DFT results

compound & space group & case & measured & method & remark & result \\
\hline
YSH & P-6m2 & +1.6% biaxial strain in the (11-20) plane & - & r²SCAN & - & lattice constant a 3.782 Å; lattice constant c 3.807 Å; density 4.344 g/cm³; mean distance to the nearest neighbour 2.401 Å; shortest distance from S to its first shell of neighbours 2.877 Å; longest distance from S to its first shell of neighbours 2.910 Å \\
orthorhombic Ga$_{2}$Al$_{2}$N$_{3}$As & Pmm2 & - & - & r²SCAN & - & lattice constant a 3.349 Å; lattice constant b 3.371 Å; lattice constant c 9.389 Å; density 4.862 g/cm³; mean distance to the nearest neighbour 1.999 Å \\
rhombohedral ordered GaP$_{0.4}$As$_{0.4}$Sb$_{0.2}$ & R3m & +1% equibiaxial strain in (10$\bar{1}$0) & - & r²SCAN & - & lattice constant a 4.005 Å; lattice constant c 49.73 Å; density 4.882 g/cm³; mean distance to the nearest neighbour 2.428 Å; shortest distance from Ga to its first shell of neighbours 2.365 Å; longest distance from Ga to its first shell of neighbours 2.665 Å \\
tetragonal BeS & P4$_{2}$/mnm & +3% equibiaxial strain in (001) & unstrained BeS (cubic, F-43m): density = 2.36 g/cm³ (298 K) & r²SCAN & - & lattice constant a 6.089 Å; lattice constant c 3.415 Å; density 2.155 g/cm³; mean distance to the nearest neighbour 2.102 Å; shortest distance from S to its first shell of neighbours 2.102 Å; longest distance from S to its first shell of neighbours 2.180 Å \\
rhombohedral Sc$_{2}$S$_{3}$ & R$\bar{3}$ & at 2 gigapascals & Sc2S3 (Fddd) at ambient pressure: density = 2.91 g/cm³ & r²SCAN & - & lattice constant a 6.368 Å; lattice constant c 18.06 Å; density 2.924 g/cm³; mean distance to the nearest neighbour 2.529 Å; shortest distance from S to its first shell of neighbours 2.521 Å; longest distance from S to its first shell of neighbours 2.635 Å \\
BaCo2Sb2 & Fmmm & - & - & PBEsol & - & lattice constant a 6.201 Å; lattice constant b 6.202 Å; lattice constant c 11.44 Å; density 7.529 g/cm³; mean distance to the nearest neighbour 2.700 Å; mean distance from Co to its 4 nearest neighbours 2.494 Å \\
tetragonal CaSnTe$_{2}$ & P4/mmm & -4.5% equibiaxial strain in (001) & - & r²SCAN & - & lattice constant a 4.316 Å; lattice constant c 6.446 Å; density 5.726 g/cm³; mean distance to the nearest neighbour 3.052 Å; shortest distance from Ca to its first shell of neighbours 3.052 Å; longest distance from Ca to its first shell of neighbours 3.223 Å \\
cubic AlVO$_{4}$ & F$\bar{4}$3m & - & - & HSE06 & - & lattice constant a 7.930 Å; density 1.890 g/cm³; mean distance to the nearest neighbour 1.698 Å; shortest distance from O to its first shell of neighbours 1.688 Å; longest distance from O to its first shell of neighbours 1.745 Å \\
monoclinic ordered Ba$_{0.5}$Sr$_{0.5}$SbAs & Pm & - & - & PBEsol & - & lattice constant a 4.488 Å; lattice constant b 4.262 Å; lattice constant c 9.467 Å; density 5.804 g/cm³; mean distance to the nearest neighbour 2.912 Å; β of the conventional cell 102.4 ° \\
orthorhombic EuMg$_{2}$Au & Cmcm & - & - & PBEsol & - & lattice constant a 4.346 Å; lattice constant b 10.61 Å; lattice constant c 8.262 Å; density 6.934 g/cm³; mean distance to the nearest neighbour 2.885 Å; mean distance from Au to its 9 nearest neighbours 2.920 Å \\
rhombohedral NaMoCl$_{6}$ & R$\bar{3}$ & +3% axial strain in the [0001] direction & - & r²SCAN & - & lattice constant a 6.296 Å; lattice constant c 18.05 Å; density 2.666 g/cm³; mean distance to the nearest neighbour 2.400 Å; shortest distance from Cl to its first shell of neighbours 2.338 Å; longest distance from Cl to its first shell of neighbours 2.338 Å \\
orthorhombic CSe$_{2}$ & Cmce & - & - & HSE06+D3 & doubtful: two programs disagree under rVV10 & lattice constant a 7.000 Å; lattice constant b 5.978 Å \\
lonsdaleite Ge & - & +1.6% equibiaxial strain in (0001) & Ge (P63/mmc): a = 3.986, c = 6.577 Å (nanostructure, synchrotron X-ray diffraction); unstrained Ge (diamond cubic, Fd-3m): density = 5.36 g/cm³ & r²SCAN & - & lattice constant a 4.059 Å; lattice constant c 6.569 Å; density 5.147 g/cm³; mean distance to the nearest neighbour 2.473 Å; shortest distance from Ge to its first shell of neighbours 2.473 Å; longest distance from Ge to its first shell of neighbours 2.480 Å \\
monoclinic ordered Cd$_{0.5}$Hg$_{0.25}$Zn$_{0.25}$Te & Cm & - & - & HSE06 & - & lattice constant a 15.14 Å; lattice constant b 4.562 Å; lattice constant c 7.918 Å; density 6.173 g/cm³; mean distance to the nearest neighbour 2.753 Å; β of the conventional cell 99.90 ° \\
cubic MnCoPtAl & F$\bar{4}$3m & - & - & r²SCAN & - & lattice constant a 5.959 Å; density 10.54 g/cm³; mean distance to the nearest neighbour 2.580 Å \\
orthorhombic Ti$_{3}$MoSi$_{2}$ & Fmm2 & +1% axial strain in the [010] direction & - & r²SCAN & - & lattice constant a 4.940 Å; lattice constant b 8.517 Å; lattice constant c 8.624 Å; density 5.413 g/cm³; mean distance to the nearest neighbour 2.554 Å; shortest distance from Ti to its first shell of neighbours 2.599 Å \\